Compound, Space group, System, Method, Remark, Result, experimental value
ScSi2, I4/mmm, -, DFT (LDA), -, formation energy from the elements -0.39 eV per atom, -
Mo2S2SeTe, P3m1, ε_biax = -3% in the (0001) plane, DFT (LDA), -, softest optical mode frequency at q = 0 (negative if unstable) 33.22 cm^-1, -
RbFeF6, R-3m, on the lattice of RbRuF6, MS-B86bl, -, largest single-site spin moment (m_max) 2.381 μB, -
PbFCl-type bismuth oxybromide, -, -, r2SCAN+rVV10, -, hole effective mass (harmonic mean over directions) 0.982 m_0, -
pyrite-type tin dioxide, Pa-3, "[110], [001] shear strain component = +1.12%", DFT-r2SCAN, -, CBM effective mass 0.17 m_0, "unstrained SnO2 (rutile, P42/mnm): electron mass = 0.24 m_e"
Pt2Ni3Pb4, P3m1, -, DFT-r2SCAN, -, density of states within about 0.2 eV of the Fermi energy 0.498 states/eV per atom; modulus of rigidity (Hill average) 39.54 GPa; E_Hill 106.2 GPa; elastic stiffness coefficient c11 160.8 GPa; elastic stiffness coefficient c12 96.44 GPa; elastic stiffness coefficient c13 73.46 GPa, -
Ti-Mo-Cu compound Ti6MoCu, Pmmm, -, DFT-r2SCAN, -, density of states within about 0.4 eV of the Fermi energy 1.276 states/eV per atom; energy relative to the I4/mmm ordering 3.667 meV/atom, -
C11H6ClO3P, P-1, P = 3 GPa, HSE06+D3(BJ), -, calculated electronic band gap 3.06 eV, -
NbNi2Si (niobium nickel silicide), Fm-3m, -, DFT-r2SCAN, -, density of states within about 0.2 eV of the Fermi energy 0.469 states/eV per atom; ⟨v_F⟩ 4.811 10⁵ m/s, -
AuRhGeS4, Imma, ε_biax = -0.75% in the (100) plane, DFT-r2SCAN, -, "calculated direct gap E_g,dir 0.911 eV", -
Nb4Fe5Ge (niobium iron germanide), P4/mmm, -, MACE-MPA-0 (machine-learned potential), -, modulus of rigidity (Hill average) 61.92 GPa; E_Hill 166.7 GPa; elastic stiffness coefficient c11 230.5 GPa; elastic stiffness coefficient c12 145.1 GPa; elastic stiffness coefficient c13 152.9 GPa; elastic stiffness coefficient c33 264.6 GPa, -
TiReAs2 (titanium rhenium arsenide), Pmc21, -, DFT-r2SCAN, -, formation energy from the elements -0.50 eV per atom, -
Ti2Co4GaAl, P4/mmm, -, MACE-MPA-0 (machine-learned potential), -, bulk modulus 174 GPa, -
Ga5AlP2As4, Pmm2, +5.4% shear strain between [010] and [001], DFT-r2SCAN, -, hole effective mass (harmonic mean over directions) 0.194 m_0; energy difference ΔE with respect to the unstrained lattice 12.64 meV/atom; shear stress σ_s 3.421 GPa, -
CuAlTe2, Pmm2, -, DFT-HSE06, -, ρ 5.200 g/cc; average nearest-neighbor distance 2.604 angstrom, "CuAlTe2 (chalcopyrite, I-42d): density = 5.5 g/cm³"
stannite Cu2HgSiTe4, -, uniaxial [100] strain of +2%, DFT-PBEsol, -, energy difference ΔE with respect to the unstrained lattice 1.387 meV/atom; σ_uniaxial (tensile > 0) 0.829 GPa, -
FeS2I, C2/m, -, DFT-PBEsol, -, net spin moment 0.00 μB per atom, -
C14H30Cl2N4O8, P1, -, HSE06+D3(BJ), -, calculated electronic band gap 6.09 eV, -
alpha-NbPd3, -, ε_biax = +1.2% in the (001) plane, DFT (LDA), -, volume per atom 14.7 Å^3/atom, unstrained NbPd3 (I4/mmm): volume = 15.01 Å³/atom (diffraction)
yttrium oxyiodide (YOI), R-3m, -, HSE06+BSE, -, binding energy E_b of the lowest-energy direct exciton 0.385 eV; 589 nm refractive index with excitonic contributions included 2.231, -
Ir-Cu-Al compound IrCu3Al3, R3m, -, DFT-PBEsol, -, volume per atom 13.5 Å^3/atom, -
Ga4PBi3, R3m, -, DFT-PBEsol, -, volume per atom 28.6 Å^3/atom, -
Mg2HgS2Te, Cmc21, -, PET-OMat-S (machine-learned potential), -, volume per atom 27.4 Å^3/atom, -
In2SiO5, Pnma, -, DFT-r2SCAN, -, volume per atom 13.4 Å^3/atom, -
La-Au-Zn-In compound LaAu2ZnIn, P4/nmm, -, MACE-MPA-0 (machine-learned potential), doubtful: it relaxed to a cell whose proportions differ from the given one's by over 8%, volume per atom 23.2 Å^3/atom, -
LiH3O2, C2/m, -, HSE06+BSE, -, binding energy E_b of the lowest-energy direct exciton 1.304 eV; E_X (lowest bright state) 5.760 eV; 589 nm refractive index with excitonic contributions included 1.578, "refractive index = 1.46 (monoclinic, at 589 nm, least principal value, 298 K)"
Nb4Se3S5, P3m1, -, HSE06+D3(BJ), doubtful: it includes the strain energy of another functional's geometry, energy measured from that of the Cm ordering with an unlike-pair fraction of 58% 1.832 meV/atom, -
Hf-Fe-Zn compound Hf4Fe3Zn, P4/mmm, -, SevenNet-l3i5 (machine-learned potential), -, volume per atom 16.2 Å^3/atom, -
RbNa2Au3BiAs, R3m, -, DFT-r2SCAN, -, hole effective mass (harmonic mean over directions) 0.146 m_0, -
NaLa2TlSe4 (sodium lanthanum thallium selenide), P2/m, -, vdW-DF-cx, doubtful: it includes the strain energy of another functional's geometry, formation energy from the elements -1.63 eV per atom, -
MgSn3C4N8, R-3m, -, PET-MAD-S 1.6 (machine-learned potential), -, volume per atom 14.8 Å^3/atom, -
Pd-Cd compound Pd4Cd5, C2/m, -, DFT-r2SCAN, -, formation energy from the elements -0.35 eV per atom, -